Cd2SnO4, (010) thin film, about 10 Å thick, with germanium in place of the outermost cadmium by HSE06@PBE → computed band gap 2.29 eV
Fe, (0001) thin film, thickness ≈ 10 Å by PBE (remark: doubtful) → computed band gap 0.00 eV
SiO2, (100) thin film, about 8 Å thick, with sulfur in place of the outermost oxygen by PBE → computed band gap 0.66 eV
t-HfO2(101), d_slab = 11.7 Å by PBEsol → computed band gap 4.18 eV [experiment: bulk HfO2 (monoclinic, P21/c): band gap 5.8 eV]
ordered Zr0.5Ti0.5Si2(110) (space group F222, no. 22), d_slab = 4.2 Å by r2SCAN → computed band gap 0.00 eV
beta-Si3N4 (space group P63/m), (0001) surface, 5.8 Å film by HSE06 → computed band gap 3.68 eV [experiment: bulk Si3N4 (amorphous): band gap 5.0 eV (approximate value)]
CdHgSeTe(11-20) (space group R3m, no. 160), d_slab = 4.5 Å by PBEsol → computed band gap 1.47 eV
B4PN3, freestanding sheet by GFN1-xTB (tight binding) → computed band gap 2.67 eV
cubic NbC(001), d_slab = 6.7 Å by PBE → computed band gap 0.00 eV [experiment: bulk NbC (Fm-3m): band gap 0 eV (a metal, no gap)]
ordered ZnSe0.5Te0.5 (space group P3m1, no. 156) by AM05 → computed band gap 0.60 eV [experiment: ZnSe0.5Te0.5 (alloy, F-43m): band gap 2.3 eV]
Bi3SbTe6 (space group Cm, no. 8), freestanding sheet, 1L nanosheet by HSE03 → computed band gap 1.21 eV
MgCdCl2Br2 (space group Cm, no. 8), freestanding sheet, 2-layer by PBEsol+D3(BJ) → computed band gap 3.50 eV
In, (110) thin film, about 13 Å thick, with tungsten in place of the outermost indium by PW91 → computed band gap 0.00 eV
MgCdZn2Se3S (space group Cm) by LDA → computed band gap 1.19 eV
BiSbSeTe2 (space group C2/m), sheet, 2 layers by HSE06@PBE → computed band gap 0.70 eV
SnSb2Se2Te2 (space group R3m, no. 160), freestanding sheet, 1L nanosheet by PBE+D3(BJ) → computed band gap 0.37 eV
Al8C3SiGe2 (space group Cm, no. 8) by LDA → computed band gap 0.00 eV
CuAu-ordered GaAs0.5P0.5 by GW (G0W0@PBE) → computed band gap 1.54 eV [experiment: GaAs0.5P0.5 (alloy, F-43m): band gap 2.0 eV (300 K)]
CoNiGeSi3(11-20) (space group R3m, no. 160), d_slab = 7.7 Å by r2SCAN+SOC → computed band gap 0.00 eV
4H-SnSe2 (space group P6_3mc, no. 186), freestanding sheet, 2-layer by RPBE+D3 → computed band gap 0.74 eV [experiment: bulk SnSe2 (1T layered hexagonal (trigonal), P-3m1): band gap 1.0 eV (optical absorption)]
Si3CO8 (space group C2) by PBEsol → computed band gap 5.83 eV
CsTlClI (space group P4mm, no. 99) by HSE06@PBE → computed band gap 3.34 eV
Al(110), d_slab = 4.3 Å by PBE → computed band gap 0.00 eV [experiment: bulk Al (Fm-3m): band gap 0 eV (a metal, no gap)]
SnSi2O6 (space group C2, no. 5) by HSE06@PBE → computed band gap 5.22 eV